Simulation summary

PW91 predicts that monoclinic Ni2Cu3(001) in C2/m (5.3 Å thin film) has a mean density of states in a window of roughly ±0.2 eV centred on EF of 1.055 states/eV per atom, a spin polarization near the Fermi level of -55.90 % and a largest local spin magnetic moment μ_spin of 0.382 Bohr magnetons.
r²SCAN+D3(BJ) gives a two-dimensional structure of 10H-PbI2 (2-layer) a cleaving energy of 0.2 J m⁻².
r²SCAN predicts that orthorhombic ZrTiSi4(010) in Amm2 (5.4 Å thin film) has a γ_surf of 2.1 J m⁻².
LDA gives Ga_Ge in trigonal MgGeN2 in P3m1 (-0.5% biaxial strain in the (0001) plane (indexed on the ordered cell), 1 in 9) (remark: doubtful: the moment doesn't fit the electron count, so bands are partly filled on this k-mesh) a calculated HOMO-LUMO energy gap ΔEHL of 0.000 eV.
PBEsol gives a (11-20) slab of Sr2NF (~8 Å slab cut parallel to {110} of the cubic parent structure, with Br occupying the outermost F sites) an E_vac − E_VBM of 2.8 eV.
PET-OMAD-S (machine-learned potential) predicts that orthorhombic IrPtSi2 in Pmc21 has a bulk elastic modulus of 202 GPa.
PBE gives Ga_Au in tetragonal Zr2Au in I4/mmm (1 in every 9 substituted) a lattice parameter a of 3.308 angstrom, a unit-cell edge length c of 11.66 angstrom, a ⟨dNN⟩ (dopant site, 12-fold coordination) of 3.078 angstrom and a per-atom volume change ΔV/V0 of -0.117 %.
MACE-MPA-0 (machine-learned potential) predicts that orthorhombic AlGa2P3 in Cmc21 has a V/N of 21 Å^3/atom.
rev-vdW-DF2 predicts that hexagonal Hf5Ga3 in P63/mcm (remark: doubtful: the average over energy may be far from the value at the Fermi level itself, and can even change the other way) has a mean density of states in a window of roughly ±0.4 eV centred on EF of 0.715 states/eV per atom.
MACE-MPA-0+D3(BJ) (machine-learned potential) predicts that a two-dimensional structure of Hf2SnS3O3 has a mixing energy relative to isostructural Hf2SnS6 and Hf2SnO6 sheets of 19.39 meV atom⁻¹.
PBE+D3(BJ) predicts that monoclinic In2GaSe3 in Cm has an electron effective mass m* of 0.08 m₀.
PBEsol predicts that rhombohedral Ge2SiN4 in R3m has a formation energy from the elements of -0.4 eV/atom.
PBEsol gives neutral V_Se (site 2 of 4) in a sheet of TaMo3Se8 (36 atoms/cell) a work function Φ of 5.3 eV.
PBEsol predicts that F_C (site 1 of 2) in monoclinic HfZr4C2N3 in Cm (1 in every 6 substituted) has a mean density of states in a window of roughly ±0.4 eV centred on EF of 0.273 states/eV per atom.
PBE gives orthorhombic CaRuO3(100) in Pnma (11.1 Å thin film) a net magnetization of 0.3 μB per atom.
PBE predicts that In_Si (next to 2 Co, 2 Ni and 6 Si) in orthorhombic CoNi4Si10 in Immm (In doping level: 10%) (remark: doubtful: the average over energy may be far from the value at the Fermi level itself, and can even change the other way) has a mean density of states in a window of roughly ±0.4 eV centred on EF of 0.256 states/eV per atom.
rVV10 gives a two-dimensional structure of rhombohedral GeBiSbTe4 in R3m (2-layer) (remark: doubtful) an electron affinity χ of 4.4 eV.
r²SCAN predicts that monoclinic NiAl5(001) in P2/m (19.7 Å thin film) has a mean nearest-neighbour distance of 2.591 angstrom, a slab thickness d between the centres of the outermost atoms of 17.93 angstrom and a shortest nearest-neighbor distance of 2.517 angstrom.
PBE predicts that Bi_Ge in half-Heusler TiPtGe in F-43m (1 in every 8 substituted) has a substitution energy of 1.9 eV.
When undoped SiC (21R, R3m) is measured, the band gap is 2.86 eV (exciton energy gap, at 4.2 or 6 K). GFN1-xTB (tight binding) predicts that Al_Si (site 7 of 7) in 21R-SiC (Al doping level: 14.3%) has a calculated largest eigenvalue gap in the neighborhood of the Fermi level of 1.703 eV and a calculated HOMO-LUMO energy gap ΔEHL of 0.000 eV.
PBEsol gives neutral Bi_i in Laves phase CsBi2 (24 atoms/cell) (remark: doubtful) a mean density of states in a window of roughly ±0.4 eV centred on EF of 0.435 states/eV per atom.
MACE-MPA-0 (machine-learned potential) gives tetragonal Ru2Pt2NiAl5 in P4mm a V/N of 14 Å^3/atom.
PBE predicts that orthorhombic Co2NiSi6(100) in Immm (7.5 Å thin film) (remark: doubtful: it includes the strain energy of another functional's geometry) has a γ_surf of 1.5 J m⁻².
rev-vdW-DF2 gives a two-dimensional structure of rhombohedral SnHfO3 in R-3 (2-layer) an electron affinity χ of 2.6 eV.
PBE gives Sb_Ge in tetragonal Li2SrGeS4 in I-42m (+0.8% (001) epitaxial strain, dopant fraction 1/4) (remark: doubtful: it includes the strain energy of another functional's geometry) a substitution energy of 2.0 eV.
HSE06 gives neutral In_Sc (site 2 of 2) in rhombohedral Sc4InN5 in R-3m (30 atoms/cell) a calculated largest eigenvalue gap in the neighborhood of the Fermi level of 1.939 eV and a calculated HOMO-LUMO energy gap ΔEHL of 1.939 eV.
Experiment gives FeTe (P4/nmm) a work function of 4.43 eV (film, 10 layers, (001) face, UPS). LDA gives hexagonal FeTe(10-10) in P63/mmc (3.6 Å thin film) a work function Φ of 4.7 eV.
PBE predicts that Nb_Ti in orthorhombic TiSi in Cmmm (+1.2% (100) epitaxial strain, dopant fraction 1/16) (remark: doubtful: it includes the strain energy of another functional's geometry) has a substitution energy of 0.4 eV.
r²SCAN+D3(BJ) predicts that monoclinic In2GaAsP2(010) in Cc (12.3 Å thin film) has a γ_surf of 0.8 J m⁻².
PBE+D3(BJ) predicts that orthorhombic InAl2P3(100) in Cmc21 (12.0 Å thin film) (remark: doubtful: it includes the strain energy of another functional's geometry) has a γ_surf of 1.0 J m⁻².
LDA gives a (0001) slab of Ag (about 7 Å thick, with indium in place of the outermost silver) (remark: doubtful) a mean density of states in a window of roughly ±0.2 eV centred on EF of 0.312 states/eV per atom.
PBE gives tetragonal FeCu3(110) in P4/mmm (3.6 Å thin film) a mean density of states in a window of roughly ±0.2 eV centred on EF of 0.581 states/eV per atom, a spin polarization near the Fermi level of -39.67 % and a largest local spin magnetic moment μ_spin of 2.851 Bohr magnetons.